Computed values

When LiCrO2 (R-3m) is measured, the volume is 8.76 Å³/atom (diffraction). Calculations on LiCrO₂ (space group P3̄m1) with r2SCAN+U yield an average volume per atom of 8.9 Å³/atom. Calculations on Ta2SiO7 (space group Cmmm) with r2SCAN+rVV10 yield a density of 7.31 g/cm^3, a ΔE vs. competing phases of 197 meV per atom and an atomization energy per atom of 7.06 eV per atom.